First-principles data

HfO6V2 in C2/m by r2SCANh → V/N 14 Å³/atom
Nb4Ta4W in I4/mmm by r2SCAN → V/N 18 Å³/atom
FeIrO4 in P2/c by r2SCAN → V/N 10 Å³/atom
Cs3Se2Te2 in P-1 by r2SCAN+rVV10 → V/N 42 Å³/atom
La2SnO in Cmcm by HSE06 → V/N 27 Å³/atom
BaCdFSb in P4/nmm by HSEsol → V/N 25 Å³/atom [lab value: volume 25.53 Å³/atom (200 K, diffraction)]
S2Sc3 in R-3m by r2SCAN → V/N 20 Å³/atom
CdZn4S5 in P3m1 by r2SCAN → V/N 21 Å³/atom
barium hexafluorotitanate (BaTiF6) in Fm-3m by r2SCAN+U+rVV10 → V/N 22 Å³/atom
AsBr6Cs2Hg in Fm-3m by r2SCAN+rVV10 → V/N 34 Å³/atom
ZnAlON in Pca21 by HSE06 → V/N 11 Å³/atom
PbSeSnTe in R3m by r2SCAN → V/N 31 Å³/atom
Sc6Ru5Ag in Immm by r2SCAN → V/N 17 Å³/atom
CdGaPS in P3m1 by r2SCAN → V/N 22 Å³/atom
D019 GaMn3 in P63/mmc by r2SCAN → V/N 15 Å³/atom
Co2Ge3Y3 in Cmcm by r2SCAN → V/N 19 Å³/atom
Cd4S3Te in R3m by HSE06 → V/N 28 Å³/atom
AgDySi in P-62m by r2SCAN → V/N 20 Å³/atom
O5PSb in C2/c by HSE06 → V/N 13 Å³/atom [lab value: volume 12.35 Å³/atom (diffraction)]
Föppl-structure lithium peroxide by HSEsol → V/N 8 Å³/atom [lab value: volume 8.47 Å³/atom (diffraction)]
In4S5Se in Pmmn by r2SCAN+rVV10 → V/N 24 Å³/atom
MoScSi in P-62m by PBEsol → V/N 16 Å³/atom
HHgS in P21/c by r2SCAN+rVV10 → V/N 20 Å³/atom
CCaCsFO3 in P-62m by r2SCAN → V/N 16 Å³/atom [lab value: volume 16.19 Å³/atom (293 K, diffraction)]